Crystal & Space group & Case & Method & Remark & Result & observed \\
\hline
TiRh₂Pd & P4/mmm & - & hybrid DFT (HSE06) & - & calculated energy band gap 0.0 eV & - \\
WTi & Fd-3m & - & hybrid DFT (HSE06) & - & calculated energy band gap 0.0 eV & - \\
NiAs-type BaO & P63/mmc & -1% biaxial strain in the (10-10) plane & rigid-ion Morse (force field) & without LO-TO splitting & ω_max(Γ) 472 1/cm & unstrained BaO (Fm-3m): highest zone-centre phonon = 146 cm⁻¹ (infrared TO mode) \\
RbLaO₂ & R3m & - & DFT (r2SCAN) & - & wavenumber of the lowest-lying optical phonon at the Brillouin zone centre (negative if imaginary) 53.54 1/cm; average κ_L at 300 K 4.583 W/(m·K); phonon thermal conductivity κ_ph in the plane normal to c at 300 K 5.483 W/(m·K); phonon thermal conductivity along the c-axis at 300 K 2.784 W/(m·K); isotropic average of the lattice thermal conductivity tensor at 300 K in the absence of isotopic disorder 4.595 W/(m·K) & - \\
GeSe₂ & Fdd2 & - & MACE-MPA-0 (machine-learned potential) & - & wavenumber of the lowest-lying optical phonon at the Brillouin zone centre (negative if imaginary) 19.06 1/cm & - \\
TaAgAl & P4/nmm & - & PET-OMat-S (machine-learned potential) & - & compression modulus 115 GPa & - \\
Pt2CuZn & Cmmm & - & hybrid DFT (HSE06) & - & DOS within ~0.2 eV of E_F 0.275 states/eV per atom; average electron speed at the Fermi level 9.168 10⁵ m/s; polycrystalline shear modulus in the Voigt-Reuss-Hill approximation 65.62 GPa; VRH-averaged elastic modulus E 176.6 GPa; ν (Hill average) 0.346; longitudinal wave speed c_L in a polycrystal 4.242 km s⁻¹ & - \\
CaCu2In & Fm-3m & - & DFT (PBEsol) & - & second-order elastic constant C44 22.95 GPa; ν (Hill average) 0.355; longitudinal wave speed c_L in a polycrystal 3.948 km s⁻¹ & - \\
In₂S₂Se & R3̄m & - & r2SCAN+D3(BJ) & - & CBM effective mass 0.25 m₀ & - \\
Au₃InBi₂ & I4/mmm & - & hybrid DFT (HSE06) & - & formation energy from the elements 0.0 eV/atom & - \\
RbMg₄P₂As & P4/mmm & +3.6% uniaxial strain along [100], other dimensions held & hybrid DFT (HSE06) & without LO-TO splitting & ω_max(Γ) 356 1/cm & - \\
BaSrMgAs₂ & Cmc2₁ & at 1 GPa & DFT (r2SCAN) & - & longest center-to-vertex distance in the Sr coordination polyhedron 3.338 Å; volumetric strain -2.423 % & - \\
SrAg₂Se₂ & P3̄m1 & - & MS1 & - & CBM effective mass 0.12 m₀ & - \\
BaCa₂P₂ & P3̄m1 & +1.5% uniaxial strain along [11-20] & MS-PBEl & - & volume 32 Å³ per atom & - \\
AgCu₈ & I4/mmm & - & DFT (PBEsol) & - & formation energy from the elements 0.0 eV/atom & - \\
Sr₂YLaIr & P4/mmm & - & HISS & - & DOS within ~0.2 eV of E_F 0.801 states/eV per atom & - \\
K₃AlP₂ & Ibam & +2.4% biaxial strain in the (001) plane & r2SCAN+D4 & doubtful & static dielectric constant ε_0 10 & - \\
MgZnO₂ & R3m & at 6 GPa & hybrid DFT (HSE06) & - & calculated energy band gap 3.4 eV & MgZnO2 (alloy, P63mc): band gap = 4.5 eV (film) \\
Cs₂PbCl₄Br₂ & I4/mmm & - & DFT (PBEsol) & - & polycrystalline shear modulus in the Voigt-Reuss-Hill approximation 5.86 GPa; VRH-averaged elastic modulus E 14.92 GPa; second-order elastic constant C11 19.29 GPa; second-order elastic constant C12 5.43 GPa; second-order elastic constant C13 8.46 GPa & - \\
Ag2In & Cmcm & +1.5% biaxial strain in the (001) plane & HISS & doubtful & total energy per atom referenced to zero strain 3.444 meV atom⁻¹ & - \\
Ti₂TaAl₃ & P3̄m1 & - & hybrid DFT (HSE06) & - & DOS within ~0.2 eV of E_F 0.456 states/eV per atom & - \\
Cs3ZnF6 & P-1 & - & DFT (r2SCAN) & - & DOS within ~0.2 eV of E_F 0.747 states/eV per atom & - \\
Ga₂Al₃As₅ & Imm2 & - & DFT (PBEsol) & without LO-TO splitting & ω_max(Γ) 360 1/cm & - \\
Ti₂Sn & P6₃/mmc & at 12 GPa & DFT (PBEsol) & - & volume 16 Å³ per atom & Ti2Sn (P63/mmc) at ambient pressure: volume = 17.81 Å³/atom (diffraction) \\
CuInSSe & I2₁2₁2₁ & -2.25% uniaxial strain along [001] & DFT (PBEsol) & - & volume 22 Å³ per atom & - \\
Sc₂InSe & R3m & - & MACE-MPA-0 (machine-learned potential) & - & wavenumber of the lowest-lying optical phonon at the Brillouin zone centre (negative if imaginary) 74.23 1/cm & - \\
CsRbCaClI₃ & Imm2 & - & DFT (r2SCAN) & - & max. Γ phonon freq. (computed cell) 272.4 1/cm & - \\
AlB2-type MnB₂ & - & - & hybrid DFT (HSE06) & - & volume 8 Å³ per atom & volume = 7.93 Å³/atom (diffraction) \\
Ga₂TeS & P3̄m1 & +6.75% shear strain between [1-100] and [0001] & GW (G₀W₀@PBEsol) & - & calculated energy band gap 1.4 eV & - \\
Sc₆BiSb₃Te₂ & C2 & - & PET-OMat-S (machine-learned potential) & - & formation energy from the elements -1.0 eV/atom & - \\
1T-PdSe2 & P-3m1 & at 20 GPa & BLYP & - & volume 18 Å³ per atom & PdSe2 (Pbca) at ambient pressure: volume = 21.20 Å³/atom (diffraction) \\
LiCdAs & R3̄m & - & LAK & doubtful: it includes the strain energy of another functional's geometry & formation energy from the elements -0.4 eV/atom & - \\